GaI3O9 (P63), +3.6% biaxial strain in the (0001) plane by GGA-PBE -> volume 16.0 Å³/atom [measured: unstrained GaI3O9 (P63): volume 14.56 Å³/atom (290 K, diffraction)]
cubic Rb2AuAlF6 (Fm-3m, #225) by GGA-PBEsol -> formation energy from the elements -2.58 eV atom⁻¹
tetragonal Cu2NBr (P-4m2, #115), lattice fixed to that of Cu2NCl by optB88-vdW -> D(E) averaged from about 0.2 eV below to about 0.2 eV above E_F 0.474 states/eV per atom, average electron speed at the Fermi level 4.242 10⁵ m/s
tetragonal SrVSb2 (I4/mmm, #139), (110) biaxial strain, ε = +1% by MACE-MPA-0 (machine-learned potential) -> volume 28.1 Å³/atom
orthorhombic FeCoPt2 (Cmmm, #65) by GGA-PBE -> lattice parameter a 5.419 Å, b-axis length 7.501 Å, lattice constant c 2.711 Å, density 15.22 g/cm³, average nearest-neighbor distance 2.681 Å
Pb4Se3S (Pm-3m) by GGA-PBEsol (remark: without LO-TO splitting) -> highest optical phonon frequency at Γ 101 1/cm
orthorhombic CdZn9 (Amm2, #38), P = 2.5 GPa by r²SCAN -> D(E) averaged from about 0.2 eV below to about 0.2 eV above E_F 0.217 states/eV per atom
Nd3FeO6 (Cmc21) by PBE+U -> lattice parameter a 9.271 Å, b-axis length 11.62 Å, lattice constant c 5.664 Å
monoclinic BaCa3O4 (C2/m, #12), (010) biaxial strain, ε = -2.25% by GGA-PBEsol -> lattice parameter a 11.37 Å, b-axis length 3.540 Å, lattice constant c 6.046 Å, density 4.460 g/cm³, average nearest-neighbor distance 2.350 Å, min. Ba–1NN distance 2.571 Å
rhombohedral InPbTe (R-3m, #166) by rev-vdW-DF2 -> volume 38.3 Å³/atom
LaCu2 (P6/mmm), at 4.5 GPa by GGA-PBE -> theoretical band-gap energy 0.00 eV
orthorhombic CoNiGeSi (Pmc2_1, #26), +5.4% shear, axes [001] and [100] by PET-OMAD-S (machine-learned potential) -> elastic strain energy 14.99 meV per atom, stress in shear 7.256 GPa
monoclinic MgHg5S6 (Cm, #8) by PET-OMat-S (machine-learned potential) -> K_0 51 GPa
HfTaPd2Si4 (Pm), +2% biaxial strain in the (100) plane, other dimensions held by TPSS -> D(E) averaged from about 0.2 eV below to about 0.2 eV above E_F 0.317 states/eV per atom
hexagonal zinc telluride (ZnTe) (P6_3mc, #186), P = 6 GPa by HSE06@PBE -> theoretical band-gap energy 2.64 eV [measured: ZnTe (F-43m) at ambient pressure: band gap 2.26 eV (bulk)]
cubic barium nickel tungstate (Ba2NiWO6) (Fm-3m, #225) by GGA-PBEsol -> density 7.844 g/cm³, average nearest-neighbor distance 2.132 Å, lattice parameter a 8.038 Å, average Ba-site bond length (12 nearest neighbors) 2.843 Å [measured: a = 8.075 Å (polycrystal, powder X-ray diffraction)]
FeB-type HfSi (Pnma) by WC -> D(E) averaged from about 0.2 eV below to about 0.2 eV above E_F 0.226 states/eV per atom
trigonal Cu2ZnSiO4 (P-3m1, #164) by GGA-PBE -> volume 11.1 Å³/atom
ZrSi5N8 (R-3m) by GFN1-xTB (tight binding) -> K_0 227 GPa
CaCdAsBr (Pmm2), at 1 GPa by GLLB-SC -> theoretical band-gap energy 2.36 eV
PbCaHf2O6 (I-42m) by r²SCAN+rVV10 -> theoretical band-gap energy 3.88 eV
HgGe4S5 (I4/mmm) by AM05 -> D(E) averaged from about 0.2 eV below to about 0.2 eV above E_F 0.162 states/eV per atom
tetragonal Sr2ZrSnO6 (I4/m, #87), -1.6% uniaxial strain parallel to [001] by MACE-MPA-0 (machine-learned potential) -> volume 13.9 Å³/atom
orthorhombic KLuHf2Se6 (Amm2, #38) by GGA-PBEsol -> formation energy from the elements -1.21 eV atom⁻¹
w-boron nitride (P6_3mc, #186), (0001) plane strained biaxially by +3%, remaining dimensions unchanged by GFN1-xTB (tight binding) -> elastic strain energy 33.03 meV per atom, avg. in-plane stress (+ = tension) 27.89 GPa
monoclinic PbSbS2Br (C2/m, #12), +2% axial strain along [100] at fixed cross-section by HSE06@PBE -> theoretical minimum direct band gap 2.052 eV
monoclinic zinc tetraphosphide (ZnP4) (P2_1/c, #14) by SevenNet-l3i5 (machine-learned potential) (remark: without LO-TO splitting) -> highest optical phonon frequency at Γ 413 1/cm
monoclinic Zn2SnGeO6 (C2/m, #12), -2% uniaxial strain parallel to [001] by r²SCAN -> lattice parameter a 11.54 Å, b-axis length 3.112 Å, lattice constant c 6.455 Å, density 6.170 g/cm³, average nearest-neighbor distance 1.907 Å, min. Ge–1NN distance 1.843 Å
tetragonal La2ScAlO6 (I4/m, #87), (001) plane strained biaxially by +3%, remaining dimensions unchanged by GGA-PBEsol -> elastic strain energy 23.28 meV per atom, avg. in-plane stress (+ = tension) 10.02 GPa
cubic potassium hexabromostannate(IV) (Fm-3m, #225), P = 2 GPa by GLLB-SC (remark: doubtful) -> harmonic average of the effective mass of holes over crystal directions 1.046 mₑ
orthorhombic Li3AgAuF5 (Imm2, #44) by LDA -> theoretical band-gap energy 0.00 eV
rhombohedral AgMn6VO12 (R-3, #148) by PBE+U -> formation energy from the elements -1.89 eV atom⁻¹